[revPBE] IrS2 (space group Pnma): lattice constant a = 20.155 Å, unit-cell parameter b = 3.622 Å, c lattice constant = 5.712 Å; vs experiment: a = 19.791, b = 3.567, c = 5.624 Å (diffraction, on the paper's own axes)
[HSE] calcite-type VBO3 (space group R-3c): lattice constant a = 4.609 Å, c lattice constant = 14.573 Å; vs experiment: a = 4.573, c = 14.32 Å (diffraction)
[BEEF-vdW] NaMnF3 (space group Pnma): lattice constant a = 5.864 Å, unit-cell parameter b = 8.191 Å, c lattice constant = 5.641 Å; vs experiment: a = 5.747, b = 8.004, c = 5.548 Å (diffraction, on the paper's own axes)
[PBE+U] cubic Ag2MoO4: lattice constant a = 9.439 Å; vs experiment: a = 9.28 Å (H1_1 (spinel type), diffraction)
[MS2] CeNaP2Se6 (space group P21/c): lattice constant a = 12.386 Å, unit-cell parameter b = 7.717 Å, c lattice constant = 11.752 Å, unit-cell angle β = 113.16 °
[B3LYP] B2CsNbO6 (space group Pmn21): lattice constant a = 7.595 Å, unit-cell parameter b = 4.083 Å, c lattice constant = 9.857 Å; vs experiment: a = 7.527, b = 3.988, c = 9.717 Å (diffraction, on the paper's own axes)
[r2SCAN+D3] perovskite KZnF3 (space group Pm-3m): lattice constant a = 4.031 Å; vs experiment: a = 4.055 Å (cubic perovskite, X-ray diffraction)
[vdW-DF3-opt2] Mn5Si3-type Si3Y5: lattice constant a = 8.408 Å, c lattice constant = 6.320 Å; vs experiment: a = 8.409, c = 6.342 Å (polycrystal, powder X-ray diffraction)
[r²SCAN] hexagonal PtSn: lattice constant a = 4.138 Å, c lattice constant = 5.484 Å; vs experiment: a = 4.103, c = 5.428 Å (NiAs type)
[GGA-PBE] B6Sr (space group Pm-3m): lattice constant a = 4.197 Å; vs experiment: a = 4.195 Å (CaB6 type)
[LAK] LiGdF4 (space group I41/a): lattice constant a = 5.213 Å, c lattice constant = 11.043 Å
[MS2] B2S3-I: lattice constant a = 4.264 Å, unit-cell parameter b = 10.860 Å, c lattice constant = 19.240 Å, unit-cell angle β = 95.48 °
[HSE] Ruddlesden–Popper O7Sr3Ti2: lattice constant a = 3.893 Å, c lattice constant = 20.284 Å; vs experiment: a = 3.9 Å (Ruddlesden-Popper n=2)
[PBE0] FeRh2Sn (space group I4/mmm): lattice constant a = 4.155 Å, c lattice constant = 6.904 Å; vs experiment: a = 4.15, c = 6.912 Å (tetragonally distorted Heusler, 293 K)
[PBE0] NiAs-type NiS: lattice constant a = 3.484 Å, c lattice constant = 5.533 Å; vs experiment: a = 3.42, c = 5.3 Å (β, B8)
[vdW-DF2] BiO12Pb3V3 (space group Cc): lattice constant a = 11.108 Å, unit-cell parameter b = 15.710 Å, c lattice constant = 9.608 Å, unit-cell angle β = 125.30 °
[SCAN] hexagonal Na3Sb (space group P63/mmc): lattice constant a = 5.308 Å, c lattice constant = 9.437 Å; vs experiment: a = 5.366 Å (Na3As type)
[PBE0] monoclinic O2W: lattice constant a = 5.539 Å, unit-cell parameter b = 4.913 Å, c lattice constant = 5.666 Å, unit-cell angle β = 121.03 °; vs experiment: a = 4.86, c = 2.77 Å (distorted rutile, rutile-type subcell of distorted form, on the paper's own axes)
[MS2] Heusler Co2FeSi: lattice constant a = 5.592 Å; vs experiment: a = 5.64 Å (Heusler)
[PBE+U] gamma-Ag2O4W: lattice constant a = 9.497 Å; vs experiment: a = 9.35 Å (powder)
[AM05] Fe2B2O5 (space group P-1): lattice constant a = 3.068 Å, unit-cell parameter b = 6.501 Å, c lattice constant = 8.842 Å, α = 102.84 °, unit-cell angle β = 88.64 °, interaxial angle gamma = 94.08 °; vs experiment: a = 3.239, b = 6.168, c = 9.387 Å (single crystal, single-crystal X-ray diffraction, on the paper's own axes)
[GGA-PBE] monoclinic O3Sm2: lattice constant a = 14.387 Å, unit-cell parameter b = 3.627 Å, c lattice constant = 8.912 Å, unit-cell angle β = 100.26 °; vs experiment: a = 14.16, b = 3.621, c = 8.84 Å (powder X-ray diffraction, on the paper's own axes)
[rev-vdW-DF2] KS4SiYb (space group P21): lattice constant a = 6.407 Å, unit-cell parameter b = 6.481 Å, c lattice constant = 8.511 Å, unit-cell angle β = 108.09 °; vs experiment: a = 6.316, b = 6.557, c = 8.571 Å (single crystal, 298 K, single-crystal X-ray diffraction, on the paper's own axes)
[GGA-PBEsol] La3Si2 (space group P4/mbm): lattice constant a = 7.832 Å, c lattice constant = 4.365 Å; vs experiment: a = 7.87, c = 4.5 Å